r2SCAN+rVV10 gives tetragonal MgOs₂Si₂ (space group I4/mmm, No. 139) an atomic volume of 16 Å³ per atom.
r2SCAN+U gives triclinic Na₂₃Tb₃Mn₁₀O₃₆ (space group P1, No. 1) an atomic volume of 11 Å³ per atom.
r2SCAN meta-GGA gives LiMnO2 (space group I41/amd) an atomic volume of 9 Å³ per atom. As measured, LiMnO2 (Pmmn) has a volume of 9.23 Å³/atom (diffraction).
r2SCAN+rVV10 predicts that Cs3Zn4Sb5O18 (space group R32) has an atomic volume of 17 Å³ per atom.
r2SCAN+U predicts that tetragonal Be₂MnF₆ (space group I4/mmm, No. 139) has an atomic volume of 23 Å³ per atom.
r2SCAN meta-GGA predicts that rhombohedral TmMgPd₂H₃ (space group R3̄m, No. 166) has an atomic volume of 11 Å³ per atom.
r2SCAN meta-GGA predicts that orthorhombic Zr₆Ti₇B₁₆ (space group Immm, No. 71) has an atomic volume of 11 Å³ per atom.
r2SCAN+rVV10 gives tetragonal CsAg₂TaS₄ (space group I4̄2m, No. 121) an atomic volume of 26 Å³ per atom.
r2SCANh gives rhombohedral NaLa₃CdO₆ (space group R3̄c, No. 167) an atomic volume of 14 Å³ per atom.
HSE06 hybrid DFT predicts that Rb2Ni3Se4 (space group Fddd) has an atomic volume of 26 Å³ per atom.
PBE0 predicts that rock-salt RbF has an atomic volume of 23 Å³ per atom. In experiments on RbF (Fm-3m), the volume is 22.43 Å³/atom (diffraction).
r2SCAN meta-GGA gives orthorhombic LiMgAu (space group Pnma, No. 62) an atomic volume of 17 Å³ per atom.
DFT (PBE) predicts that cubic Y₂PdPb (space group Fm3̄m, No. 225) has an atomic volume of 25 Å³ per atom.
r2SCAN+U gives rhombohedral Li₄Fe₃AlO₈ (space group R3̄m, No. 166) an atomic volume of 9 Å³ per atom.
r2SCAN0 predicts that cubic LiCl (space group Pa3̄, No. 205) has an atomic volume of 19 Å³ per atom. As measured, LiCl (Fm-3m) has a volume of 17.00 Å³/atom (diffraction).
r2SCAN+D4 gives tetragonal (XeF₅)(BF₄) (space group P4/n, No. 85) an atomic volume of 14 Å³ per atom.
r2SCAN meta-GGA gives filled skutterudite CeFe4P12 (space group Im-3) an atomic volume of 14 Å³ per atom.
r2SCAN meta-GGA gives La2CoAgSb4 (space group P4/nmm) an atomic volume of 26 Å³ per atom.
r2SCAN+D4 gives triclinic BPH₃F₅ (space group P1, No. 1) an atomic volume of 11 Å³ per atom.
r2SCAN meta-GGA gives Mn2CoAsN (space group I4/mcm) an atomic volume of 13 Å³ per atom.
r2SCAN meta-GGA predicts that orthorhombic TlLaF₆ (space group Pmn2₁, No. 31) has an atomic volume of 14 Å³ per atom.
r2SCAN meta-GGA predicts that rhombohedral Cs₂KAlF₆ (space group R3̄m, No. 166) has an atomic volume of 19 Å³ per atom.
r2SCAN+rVV10 gives LiDyS2 (space group R-3m) an atomic volume of 20 Å³ per atom.
r2SCAN+D4 gives triclinic N₂IO₆Br (space group P1, No. 1) an atomic volume of 18 Å³ per atom.